Q: What does r2SCAN give for the point defect Ga_Sn in monoclinic Ag₄Se₅Sn₂ [C2/m] (1 out of 6)?
A: The substitutional energy is 0.1 eV.

Task: estimate the PBEsol result for the point defect Sc_Ni in L12 MnNi₃ [Pm3̄m] (1 out of 24) (remark: doubtful).
Answer: net μ_spin per cell 35.78 Bohr magnetons

Task: estimate the SevenNet-0 (machine-learned potential) result for the point defect Cl_F (site 1 of 2) in monoclinic F₆In₂Ti [C2/m] (1 out of 18).
Answer: substitutional energy 2.1 eV

Q: What does r2SCAN+D3(BJ) give for the (110) surface of rock-salt ScSe [Fm-3m] (21.0 Å film)?
A: The theoretical band-gap energy is 0.0 eV.

Q: What does PBEsol give for cubic AsRhTi(110) surface [F4̄3m] (thickness t = 4.1 Å)?
A: The theoretical E_g^dir is 0.484 eV.

Task: estimate the PET-OMAD-S (machine-learned potential) result for triclinic CsPbSe₃ [P1̄].
Answer: modulus of rigidity (Hill average) 6.71 GPa, aggregate Young's modulus Y (VRH) 16.96 GPa, largest normal-mode wavenumber at the simulation cell's Brillouin-zone center 244.9 1/cm, VRH Poisson's ratio 0.264, aggregate compressional wave velocity V_P 1.979 km/s and transverse acoustic velocity v_T in polycrystalline form 1.121 km/s

Q: What does GW (G0W0@r2SCAN) give for monoclinic Al₂CaO₄ [P2₁/m]?
A: The theoretical largest energy gap near the Fermi level is 7.714 eV and the theoretical E_gap (HOMO-LUMO) is 7.714 eV.

Task: estimate the r2SCAN result for rhombohedral Au₄YZn₃(101̄0) surface [R3̄m] (thickness t = 3.8 Å).
Answer: E_vac − E_F 4.3 eV

Q: What does PBEsol give for monoclinic AuSe₅Y₆ [C2/m] (remark: without LO-TO splitting)?
A: The highest Γ-point phonon frequency is 205 1/cm.

Q: What does r2SCAN give for tetragonal AlY₂Zn₂ [P4/mbm]?
A: The DOS within ~0.4 eV of E_F is 0.767 states/eV per atom.

Task: estimate the PBEsol result for orthorhombic CoPSc(010) surface [Pnma] (thickness t = 3.7 Å) (remark: doubtful: the gap is so narrow that the bands may be crossed or inverted).
Answer: theoretical E_g^dir 0.296 eV

Q: What does PBEsol give for a (0001) film of NbRu₃ (ca. 9 Å thick, outermost ruthenium exchanged for platinum)?
A: The E_vac − E_F is 5.3 eV.

Q: What does HSE06 give for InAlNSb [P3m1]?
A: The theoretical band-gap energy is 0.0 eV.

Q: What does WC give for tetragonal MnSbTi(001) surface [P4/nmm] (thickness t = 6.0 Å)?
A: The DOS within ~0.2 eV of E_F is 0.433 states/eV per atom.

In the lab, In0.25Ga0.75As (alloy, F-43m) shows a band gap of 1.18 eV (film, strained on GaAs, optical measurement).
Q: What does HSE12s+SOC give for orthorhombic ordered In₀.₂₅Ga₀.₇₅As [Amm2]?
A: The theoretical band-gap energy is 0.9 eV.

Q: What does HSE06 give for the point defect Mg_In⁰ in hexagonal InMg₂Ni₃ [P6₃/mmc] (vs. pure elements, 36 atoms/cell) (remark: doubtful: it includes the strain energy of another functional's geometry)?
A: The ΔE_f is 0.3 eV.

Task: estimate the PBEsol result for the point defect V_As⁰ (site 1 of 2) in monoclinic As₂In₅N₂P [Cm] (30-atom supercell).
Answer: DOS within ~0.4 eV of E_F 0.175 states/eV per atom

Q: What does HSE06 give for the point defect V_Al⁰ in orthorhombic AlCrSe₃ [Cmc2₁] (vs. pure elements, 30 atoms/cell) (remark: doubtful: it includes the strain energy of another functional's geometry)?
A: The ΔE_f is 4.8 eV.

Task: estimate the EV93 result for trigonal HgPSb(112̄0) surface [P3m1] (thickness t = 7.7 Å).
Answer: valence band maximum below the vacuum level 3.9 eV

Task: estimate the SG4 result for the point defect Br_P in chalcopyrite P₂SiZn (1 out of 16).
Answer: substitutional energy 1.8 eV

Task: estimate the r2SCAN result for the point defect V_Ga⁰ (site 2 of 2) in tetragonal Al₂BaGa₂Sr [P4mm] (vs. pure elements, 24 atoms/cell).
Answer: ΔE_f 2.1 eV

Task: estimate the LAK result for the point defect V_Zn⁰ in tetragonal Se₄SnZn₂ [P4̄2m] (vs. pure elements, 28 atoms/cell) (remark: doubtful: it includes the strain energy of another functional's geometry).
Answer: ΔE_f 3.2 eV

Task: estimate the r2SCAN result for the point defect Mo_Cr in tetragonal CrV₅W₂ [I4/mmm] (1 out of 4).
Answer: substitutional energy -0.5 eV

Task: estimate the r2SCAN result for the point defect N_O (next to 2 Zr) in monoclinic O₆Pb₂TiZr [Cm] (1 out of 18).
Answer: a-axis lattice constant 6.029 Å, length of lattice vector b 5.822 Å, cell parameter along the c axis 7.963 Å, mean distance between the dopant and its 2 nearest neighbours 2.222 Å and change in cell volume per atom 1.138 %

Q: What does HSE06 give for Fr2Tl3I5 [C2/m]?
A: The theoretical E_g^dir is 3.634 eV.

Task: estimate the PBEsol result for Mn3Rh2Se8 [C2/m] (remark: not the ground state).
Answer: DOS within ~0.4 eV of E_F 0.483 states/eV per atom, DOS spin polarization near E_F -12.94 % and maximum local spin moment 4.111 Bohr magnetons

Q: What does LDA give for orthorhombic Cu₂GeHgS₂Se₂(110) surface [Fmm2] (thickness t = 5.6 Å)?
A: The valence band maximum below the vacuum level is 5.8 eV.

Task: estimate the PBEsol result for the point defect Vac_V⁰ in monoclinic BaO₆V₂ [C2/m] (27-atom supercell).
Answer: net μ_spin per cell 1 Bohr magnetons and maximum local spin moment 0.627 Bohr magnetons

In the lab, undoped HgO (Pnma) shows a band gap of 2.19 eV (photoconductivity).
Task: estimate the HSE06 result for the point defect Co_Hg in hexagonal HgO (1 out of 12) (remark: doubtful).
Answer: theoretical largest energy gap near the Fermi level 1.492 eV

When Pt (Fm-3m) is measured, the Poisson's ratio is 0.38 (293 K), the longitudinal speed of sound is 3.96 km/s (polycrystal, 293 K), the transverse speed of sound is 1.67 km/s (298 K) and the Debye temperature is 220 K (298 K, calorimetric, from heat capacity).
Task: estimate the PBEsol result for Pt [Fm-3m].
Answer: VRH Poisson's ratio 0.394, aggregate compressional wave velocity V_P 4.186 km/s, transverse acoustic velocity v_T in polycrystalline form 1.750 km/s and Debye temperature Θ_D from the average sound velocity 238.9 K

Task: estimate the BEEF-vdW result for the point defect Hᵢ⁰ in rhombohedral F₃PS₄Sn₃ [R3] (33-atom supercell).
Answer: net μ_spin per cell 1 Bohr magnetons and maximum local spin moment 0.165 Bohr magnetons

Task: estimate the HSE06 result for monoclinic AcLaS₄(010) surface [Cm] (thickness t = 10.3 Å).
Answer: theoretical band-gap energy 2.9 eV